First-principles data

We ran PBEsol on Ca2ZrHfO6 (space group P4/mmm, No. 123) and found that its mean electron effective mass is 0.51 m_e.
We ran LDA on YAg4In (space group F-43m, No. 216) and found that its density is 9.384 g/cm³, its mean distance to the nearest neighbour is 2.864 Å, its lattice constant a is 7.661 Å and its mean distance from the Ag site to its 6 nearest neighbours is 2.709 Å.
We ran PBEsol on Ag2SnBr6 (space group Fm-3m) and found that its mean electron effective mass is 0.46 m_e.
We ran EAM (force field) on TaW2 (space group I4/mmm, No. 139) and found that its shear modulus (Hill average) is 120.5 GPa, its Young's modulus (Hill average) is 313.6 GPa, its elastic constant C11 is 402.4 GPa, its elastic constant C12 is 192.7 GPa, its elastic constant C13 is 193.2 GPa and its elastic constant C33 is 400.8 GPa.
We ran SevenNet-l3i5+D3(BJ) (machine-learned potential) on LuAgPF (space group R3m, No. 160) and found that its volume is 16.1 Å³/atom.
When PbSiCSn (space group P3m1) is calculated with PBE (remark: doubtful: it includes the strain energy of another functional's geometry), the formation energy is 0.40 eV/atom.
When GeSi2N4 (space group P21/m, No. 11) (under 15 GPa) is calculated with GFN1-xTB (tight binding), the mean electron effective mass is 1.05 m_e.
We ran r²SCAN on Hf3SnO8 (space group P-43m) and found that its static dielectric constant is 35.0. In experiments on Hf3SnO8 (alloy, Pbcn), the static permittivity is 13 (dielectric measurement).